crystal  space group  system  theory  remark  result  measured
Be4CuAl  Cm  neutral Be vacancy (12-fold site), under -4.5% of biaxial strain in the (110) plane, 36-atom cell, from the pure elements  PET-OMAD-S (machine-learned potential)  -  formation energy 0.27 eV  -
ordered Ta0.5Nb0.5N  Pmma  neutral nitrogen vacancy defect (VN) (next to 2 Nb and 4 Ta), 32 atoms per supercell  PBE  -  density of states within about 0.4 eV of the Fermi level 0.268 states/eV per atom  -
Ta2NbP3(010) surface  Amm2  8.2 Å slab  r2SCAN  doubtful: it includes the strain energy of another functional's geometry  surface energy 2.64 J/m2  -
Ca2ZnGeSi2  Pmm2  Mg substituting for Zn, 1 in 4  PBE  -  lattice constant a 4.317 Å; lattice constant b 4.324 Å; lattice constant c 7.098 Å; mean distance from the doped site to its 3 nearest neighbours 2.511 Å; change in volume per atom 2.241 %  -
MoCr2Ge6  C222  (001) surface, 13.4 Å film  SevenNet-0 (machine-learned potential)  -  surface energy 0.91 J/m2  -
rock-salt TaC(001) surface  -  11.1 Å slab  PET-OMAD-S (machine-learned potential)  -  surface energy 1.65 J/m2  TaC (phase not stated): mean surface energy = 1.29 J/m² (1373 K)
Li3Ag3Sn2  Pmm2  Bi substituting for Sn (site 1 of 2), 1 in 8  PBE  -  substitution energy 0.08 eV  -
ordered Zn0.5Cd0.5In2O4  F-43m  -  MACE-MPA-0 (machine-learned potential)  -  bulk modulus 130 GPa  -
In4AlGaAs6(010) surface  Cm  12.6 Å slab  PBE  -  electron affinity 3.93 eV  -
CSi3  R3m  -  PBE  -  lattice constant a 3.401 Å; lattice constant c 17.73 Å  -
ordered Ba0.5Sr0.5HfO3  Cmmm  -  mBJ  -  calculated widest gap near the Fermi level 5.064 eV; calculated gap between filled and empty levels 5.064 eV  -
1T-TaS2  -  nanosheet, thickness 1 layer  PBE+D3(BJ)  -  density of states within about 0.2 eV of the Fermi level 0.491 states/eV per atom  -
Co2NiSi6  P-3m1  neutral silicon vacancy defect (VSi) (next to 3 Co, 1 Ni and 6 Si), 36-atom cell, chemical potentials of the pure elements  PBE  -  formation energy 2.13 eV  -
Mo2S2SeTe  P3m1  neutral Mo-on-Te antisite, 24-atom cell  rVV10  -  net spin moment of the cell 2 μB; largest spin moment on one atom 1.255 μB  -
rock-salt YP  -  barium on the yttrium site (BaY), 1 out of 16  PBEsol  -  substitution energy 2.91 eV  -
TiPtSi2(100) surface  Pmn21  6.0 Å slab  LDA  -  density of states within about 0.2 eV of the Fermi level 0.622 states/eV per atom  -
InGa5As6  Pmm2  neutral interstitial arsenic (As_i), 24-atom cell, chemical potentials of the pure elements  MACE-MPA-0 (machine-learned potential)  -  formation energy 2.54 eV  -
alpha-SnO  -  phosphorus on the oxygen site (PO), 1 out of 16  LDA  -  density of states within about 0.4 eV of the Fermi level 0.117 states/eV per atom  -
ScRu3C  Pm-3m  -  PBE  doubtful  density of states within about 0.4 eV of the Fermi level 0.693 states/eV per atom  -
InSnO3Br  Pmmm  -  PBEsol  -  lattice constant a 3.595 Å; lattice constant b 4.005 Å; lattice constant c 6.595 Å  -
rhombohedral alite (Ca3SiO5)  -  -  PBE+D3(BJ)  doubtful: it includes the strain energy of another functional's geometry  formation energy -3.13 eV/atom  formation enthalpy = -700.6 kcal/mol (hatrurite)
Si2N2O  Cmc21  (110) surface, 14.0 Å film  PBE+D3(BJ)  -  ionization potential 6.47 eV  -
ZrO2  P42/nmc  (100) surface, 3.6 Å film  LDA  -  calculated band gap 3.48 eV  bulk ZrO2 (tetragonal, P42/nmc): band gap = 5.8 eV
MnFeTe2(10-10) surface  P-3m1  10.6 Å slab  PBEsol  -  surface energy 0.76 J/m2  -
Sn3SSe5  Cm  sheet, 1 layer  PBEsol+D3  -  hole mass (harmonic mean over directions) 0.386 m_e  -
Al5Sb4Bi  I-4m2  tellurium on the bismuth site (TeBi), 1 out of 5  PET-OMat-S (machine-learned potential)  -  substitution energy -0.63 eV  -
K2Au3  Immm  -  PET-OMAD-S (machine-learned potential)  -  volume 26.3 Å³/atom  volume = 27.04 Å³/atom (diffraction)
Si5C3Ge2  Cm  gallium on the silicon site (GaSi) (site 5 of 5), 10% Ga doping  r2SCAN  doubtful  mean distance from the doped site to its nearest neighbour 1.981 Å  -
ordered Ge0.25Si0.75  R3m  neutral germanium vacancy defect (VGe), 64 atoms per supercell  PBEsol  -  mean outward shift of the defect site's first shell of neighbours -0.389 Å; largest shift of a host atom 0.462 Å  -
In3Al2GaN6  P31m  -  PBE  -  calculated band gap 0.80 eV  -
BiSbTe3  R3m  nanosheet, N = 2 layers  HSE06  -  calculated band gap 0.70 eV  -
BiSbSTe2  R3m  -  PBE+D3  -  electron effective mass 0.26 m_e  -